{"formula": "monoclinic YTaO4 (010)", "sg": "P2/c", "case": "10.7 Å thin film", "xc": "MACE-MPA-0 (machine-learned potential)", "surface energy per unit area [J m-2]": 0.60}
{"formula": "rhombohedral NaBiTe2 (11-20)", "sg": "R3m", "case": "5.2 Å thin film", "xc": "PBE0@PBE", "calculated energy band gap [eV]": 2.22}
{"formula": "trigonal MgZn5O6 (10-10)", "sg": "P31m", "case": "4.9 Å thin film", "xc": "PBEsol+D3", "EA [eV]": 3.76}
{"formula": "monoclinic Fe2AlGaF10", "sg": "C2/m", "xc": "SevenNet-0 (machine-learned potential)", "K0 [GPa]": 89}
{"formula": "trigonal Ga2AlPAs2 (11-20)", "sg": "P3m1", "case": "4.0 Å thin film", "xc": "HSE06@PBE", "calculated direct band gap [eV]": 2.623}
{"formula": "TiO2", "case": "thin film exposing the (001) face, slab thickness of about 9 Å", "xc": "RPBE", "ionization potential [eV]": 6.41}
{"formula": "D019 Fe3Ga (0001)", "case": "4.1 Å thin film", "xc": "PW91", "density of states N(E) averaged over approximately EF ± 0.2 eV [states/eV per atom]": 1.087, "DOS spin polarization near EF [%]": -71.78, "max. atomic spin moment ms [μB]": 2.530}
{"formula": "rhombohedral ordered Mg0.5Zn0.5O", "sg": "R-3m", "case": "neutral Mg-site vacancy, 28-atom supercell, referenced to the pure elements", "xc": "GGA-PBE", "remark": "doubtful: it includes the strain energy of another functional's geometry", "ΔEf [eV]": 6.66}
{"formula": "Te-I", "xc": "DFT-LDA", "V/N [Å³/atom]": 31.3, "measured": "volume 33.99 Å³/atom (diffraction)"}
{"formula": "tetragonal SnSe2", "sg": "I-42d", "xc": "PET-OMat-S (machine-learned potential)", "remark": "doubtful: it relaxed to a cell whose proportions differ from the given one's by over 8%", "V/N [Å³/atom]": 34.5, "measured": "SnSe2 (P-3m1): volume 25.64 Å³/atom (diffraction)"}
{"formula": "rhombohedral ordered Sn0.5Ge0.5C", "sg": "R3m", "xc": "GGA-PBE", "K0 [GPa]": 140}
{"formula": "Ti5CN4", "sg": "Immm", "xc": "PET-OMat-S (machine-learned potential)", "K0 [GPa]": 267}
{"formula": "PdNi", "case": "thin film exposing the (110) face, ~9 Å slab cut parallel to the {100} planes of the cubic parent structure", "xc": "WC", "density of states N(E) averaged over approximately EF ± 0.2 eV [states/eV per atom]": 1.650, "DOS spin polarization near EF [%]": -69.56, "max. atomic spin moment ms [μB]": 0.857}
{"formula": "trigonal AgAlS2", "sg": "P3m1", "xc": "HSE", "calculated width of the largest electronic gap close to EF [eV]": 2.883, "calculated HOMO-LUMO energy gap ΔEHL [eV]": 2.883, "measured": "AgAlS2 (I-42d): band gap 3.13 eV (single crystal, room-temperature gap)"}
{"formula": "hexagonal TaCr2 (10-10)", "sg": "P63/mmc", "case": "12.6 Å thin film", "xc": "GGA-PBEsol", "remark": "doubtful", "nearest-neighbor distance averaged over all atoms [Å]": 2.484, "film thickness (nucleus to nucleus) [Å]": 11.13, "shortest interatomic distance d_min [Å]": 2.223}
{"formula": "rhombohedral Co2PdNi (11-20)", "sg": "R-3m", "case": "6.4 Å thin film", "xc": "GGA-PBEsol", "nearest-neighbor distance averaged over all atoms [Å]": 2.384, "film thickness (nucleus to nucleus) [Å]": 5.554, "shortest interatomic distance d_min [Å]": 2.289}
{"formula": "trigonal MoSi4C5", "sg": "P3m1", "xc": "r²SCAN", "unit-cell parameter a [Å]": 3.092, "lattice constant c [Å]": 13.10}
{"formula": "rock-salt SnTe", "sg": "Fm-3m", "case": "(001) surface, 9.6 Å film", "xc": "GGA-PBE", "nearest-neighbor distance averaged over all atoms [Å]": 3.099, "film thickness (nucleus to nucleus) [Å]": 6.295, "shortest interatomic distance d_min [Å]": 3.051}
{"formula": "tetragonal Tl2AlInSe4", "sg": "I-42m", "xc": "GGA-PBEsol", "polycrystalline transverse sound velocity [km s⁻¹]": 1.494, "Debye temperature (elastic) [K]": 167.2}
{"formula": "hexagonal RhCo", "sg": "P-6m2", "xc": "SevenNet-l3i5 (machine-learned potential)", "remark": "without LO-TO splitting", "highest Γ-point phonon frequency [cm-1]": 315}
{"formula": "Zr2CS MAX phase", "sg": "P63/mmc", "case": "Sc substituting for Zr, 1 in 16", "xc": "r²SCAN", "substitution energy E_sub [eV]": -0.13}
{"formula": "hexagonal MnNiP", "sg": "P-62m", "case": "neutral Mn antisite on the Ni site, 27 atoms per supercell", "xc": "r²SCAN", "density of states N(E) averaged over approximately EF ± 0.4 eV [states/eV per atom]": 0.524, "DOS spin polarization near EF [%]": -13.11, "total magnetization of the cell [μB]": 28.99, "max. atomic spin moment ms [μB]": 3.136}
{"formula": "GaNb4Se8", "sg": "F-43m", "xc": "RPBE", "remark": "doubtful", "density of states N(E) averaged over approximately EF ± 0.4 eV [states/eV per atom]": 0.470}
{"formula": "MoCrO5S", "sg": "Pm", "xc": "PBE+D3(BJ)", "remark": "without LO-TO splitting", "highest Γ-point phonon frequency [cm-1]": 1008}